Calculated properties

Task: estimate the DFT-r2SCAN result for β1-divanadium hydride.
Answer: unit cell dimension a 4.424 Å, b-axis lattice constant 2.933 Å, cell length c 4.424 Å, ρ 6.000 g/cm³, average nearest-neighbor distance 1.781 Å and conventional unit-cell parameter β 97.16 degrees
When V2H (C2/m) is measured, a = 4.457, b = 3.002, c = 4.476 Å (powder, 300 K, on the paper's own axes).